Compound & Symmetry & Case & Method & Cell volume per atom [A^3/atom] & experiment \\
\hline
CuGeC & P3 & - & r2SCAN & 14.8 & - \\
VCu2Zn & P4/mmm & - & r2SCAN & 12.6 & - \\
tetragonal TiVGe & I4/mmm, #139 & - & revTPSS & 14.7 & - \\
orthorhombic Ru$_2$IrO$_6$ & Pnnm, #58 & - & r2SCAN & 10.5 & - \\
cubic Zn$_{11}$P$_6$S$_2$ & I$\bar{4}$3m, #217 & - & r2SCAN+rVV10 & 18.2 & - \\
tetragonal Mo(N$_3$)$_2$N & P4mm, #99 & - & PBEsol & 20.7 & - \\
cubic HoNiPb & F$\bar{4}$3m, #216 & - & r2SCAN & 22.2 & - \\
orthorhombic Cd$_3$Be$_2$O$_5$ & Pca2$_1$, #29 & - & r2SCAN & 10.6 & - \\
Zn7Be5Si6O24 & P1 & - & HSE06 & 10.8 & - \\
tetragonal Sc$_2$Nb$_3$V$_2$Mn$_8$ & I$\bar{4}$, #82 & - & r2SCAN & 15.2 & - \\
monoclinic Al$_2$Se$_3$ (aluminum selenide) & C2/m, #12 & no spin & r2SCAN+rVV10 & 25.8 & Al2Se3 (Cc): volume = 24.63 Å³/atom (diffraction) \\
monoclinic Ni$_2$Sc$_2$Te$_5$ & Cm, #8 & - & r2SCAN+rVV10 & 24.6 & - \\
CoHf2O5 & Cmc21 & - & r2SCAN+U & 11.4 & - \\
tetragonal Cu$_2$GeSb$_2$S$_6$ & I$\bar{4}$2m, #121 & - & optB86b-vdW & 24.1 & - \\
Be4ZrN4 & I4/m & - & r2SCAN & 7.9 & - \\
triclinic CaNb$_2$S$_6$ & P1, #1 & - & r2SCAN & 23.0 & - \\